DFT results

At the r2SCAN+rVV10 level, FeSiO3 (Pbca) shows a μ_spin(Fe) of 3.46 Bohr magnetons.
At the PBEsol level, orthorhombic LuFeO3 (Pnma) shows a μ_spin(Fe) of 3.43 Bohr magnetons. Experimentally, LuFeO3 (P63cm) has an ordered moment of 2.84 μB (for Fe, 6 K, neutron diffraction).
According to r2SCAN+D4, inverse spinel Fe3O4 has a μ_spin(Fe) of 3.63 Bohr magnetons. In the lab, Fe3O4 (Fd-3m) shows an ordered moment of 3.6 μB (single crystal, for Fe, 298 K, B (octahedral) site, possibly 1.2% Ti, room temperature uncertain).
At the revPBE+D3 level, L12 FePd3 shows a μ_spin(Fe) of 3.31 Bohr magnetons and a μ_spin(Pd) of 0.35 Bohr magnetons. Experiment gives it an ordered moment of 3.1 μB (Cu3Au type, for Fe, atomically ordered, neutron diffraction) and an ordered moment of 0.51 μB (powder, for Pd, 300 K, neutron diffraction with magnetization).
At the HSE06+D3 level, L12 FePt3 (Pm-3m) shows a μ_spin(Fe) of 3.83 Bohr magnetons and a μ_spin(Pt) of 0.57 Bohr magnetons. Measurements on it find an ordered moment of 3.3 μB (Cu3Au type, for Fe, 0 K, saturation moment).
According to r2SCAN, kieserite-type FeSO4·H2O has a μ_spin(Fe) of 3.42 Bohr magnetons.
At the LDA level, spinel FeCr2O4 shows a μ_spin(Fe) of 2.89 Bohr magnetons and a μ_spin(Cr) of 2.15 Bohr magnetons.
At the r2SCANh level, tetragonal Fe2B (I4/mcm) shows a μ_spin(Fe) of 2.66 Bohr magnetons. Experiment gives Fe2B (I4/mcm) an ordered moment of 1.9 μB (tetragonal CuAl2-type, for Fe).
At the BEEF-vdW level, Fe3P (I-4) shows a μ_spin(Fe) of 2.41 Bohr magnetons. Experiment gives it an ordered moment of 2.12 μB (for Fe, neutron diffraction).
According to PBE+D3, K2FeGe3Se8 (P21) (remark: D3 may have made this false) has a μ_spin(Fe) of 3.06 Bohr magnetons.
According to BEEF-vdW, FeSi2 (Cmce) has a μ_spin(Fe) of 0.00 Bohr magnetons.
At the r2SCAN level, bcc Fe (Im-3m) shows a μ_spin(Fe) of 2.79 Bohr magnetons. In experiments on it, the ordered moment is 2.18 μB (for Fe, spin moment, 3d plus 4s, neutron diffraction).
At the revPBE level, CuFeSe2 (P-42m) shows a μ_spin(Fe) of 2.92 Bohr magnetons.
According to r2SCAN0, L12 Fe3Pt (Pm-3m) has a μ_spin(Fe) of 3.41 Bohr magnetons and a μ_spin(Pt) of 0.24 Bohr magnetons. Experimentally, it has an ordered moment of 2.7 μB (ordered fcc, for Fe) and an ordered moment of 0.5 μB (Cu3Au type, for Pt, 4.2 K, atomically ordered).
At the vdW-DF-cx level, spinel FeCr2S4 shows a μ_spin(Fe) of 2.80 Bohr magnetons and a μ_spin(Cr) of 2.49 Bohr magnetons. In the lab, it shows an ordered moment of 4.2 μB (for Fe, at 4.2 K, by neutron diffraction, on a powder) and an ordered moment of 2.64 μB (for Cr, at 4 K, by neutron diffraction, on a powder).
At the AM05 level, neodymium orthoferrite (NdFeO3) (remark: 4f moments left out) shows a μ_spin(Fe) of 3.48 Bohr magnetons. In the lab, it shows an ordered moment of 4.6 μB (orthorhombic perovskite, for Fe, neutron diffraction).
At the HSEsol level, PbFeO(BO3) (Pnma) shows a μ_spin(Fe) of 3.96 Bohr magnetons.
At the vdW-DF3-opt2 level, orthoferrite YFeO3 shows a μ_spin(Fe) of 3.48 Bohr magnetons.
According to rVV10, Fe2B2O5 (P-1) has a μ_spin(Fe) of 3.36 Bohr magnetons.
According to PBEsol, BaFeF4 (Cmc21) has a μ_spin(Fe) of 3.25 Bohr magnetons. In the lab, it shows an ordered moment of 4.1 μB (for Fe, 4.2 K).
According to r2SCAN, orthorhombic LaFeO3 (Pnma) has a μ_spin(Fe) of 3.82 Bohr magnetons. As measured, it has an ordered moment of 3.9 μB (orthorhombic perovskite, for Fe).
According to RPBE, jamesonite (Pb4FeSb6S14) (remark: it relaxed far from the starting structure) has a μ_spin(Fe) of 3.31 Bohr magnetons.
At the r2SCAN+D4 level, La4FeSb2Se10 (Pbcm) shows a μ_spin(Fe) of 3.24 Bohr magnetons.
According to revPBE+D3, LaFe4Sb12 (Im-3) has a μ_spin(Fe) of 0.28 Bohr magnetons.